{"formula": "Sr2Cu4AsSb3", "sg": "P-4m2", "case": "neutral strontium vacancy, 30-atom cell", "xc": "BEEF-vdW", "N(E) within ~0.4 eV of EF [states/eV per atom]": 0.351}
{"formula": "(110) Fe3Pd5 surface", "sg": "P4/mmm", "case": "9.6 Å film", "xc": "HSEsol", "N(E) within ~0.2 eV of EF [states/eV per atom]": 0.263, "spin polarization P close to the Fermi level [%]": -35.92, "maximum spin magnetic moment on a single atom [μ_B]": 3.652}
{"formula": "Mo2Ir3B5", "sg": "Imm2", "xc": "vdW-DF", "N(E) within ~0.4 eV of EF [states/eV per atom]": 0.367}
{"formula": "Ca2MgAu", "sg": "P4/mmm", "xc": "PBEsol", "enthalpy of formation [eV per atom]": -0.4}
{"formula": "YHBrI", "sg": "P63mc", "case": "2D sheet, 2 layers", "xc": "r2SCAN+D3(BJ)", "remark": "doubtful", "electron affinity χ [eV]": 2.6}
{"formula": "(001) TiSiO4 surface", "sg": "P-421m", "case": "5.7 Å film", "xc": "TASK", "VBM depth below vacuum [eV]": 7.9}
{"formula": "Ag4CdGe2S7", "sg": "Cc", "xc": "GW (G₀W₀@r2SCAN)", "calculated maximum bandgap in the neighbourhood of the Fermi energy [eV]": 1.823, "calculated highest occupied to lowest unoccupied eigenvalue gap [eV]": 1.823}
{"formula": "Sn4GeTe5", "sg": "R-3m", "xc": "PET-MAD-S 1.6 (machine-learned potential)", "bulk modulus K [GPa]": 39, "experiment": "Sn0.8Ge0.2Te (alloy, Fm-3m): bulk modulus 36.89 GPa (diamond-anvil synchrotron X-ray diffraction at room temperature)"}
{"formula": "(100) YCo2BGe surface", "sg": "I4mm", "case": "7.4 Å film", "xc": "MACE-MPA-0 (machine-learned potential)", "E_surf [J/m²]": 1.8}
{"formula": "MgSc2Au4In", "sg": "R-3m", "case": "(11-20) surface, 9.4 Å film", "xc": "r2SCAN+SOC", "N(E) within ~0.2 eV of EF [states/eV per atom]": 0.581}
{"formula": "CaMgSb", "sg": "I4/mmm", "case": "hafnium substitutional on calcium, 1 in 18", "xc": "r2SCAN", "lattice parameter a [Å]": 4.443, "unit cell dimension c [Å]": 16.03, "mean dopant-site bond length (CN = 9) [Å]": 3.188, "volumetric strain based on volume per atom [%]": -1.301}
{"formula": "(001) CsVSe2 surface", "sg": "C2/c", "case": "10.6 Å film", "xc": "HSE06", "remark": "doubtful: the run may have ended in a false, metastable or unconverged electronic or spin state", "calculated VBM–CBM gap [eV]": 1.5}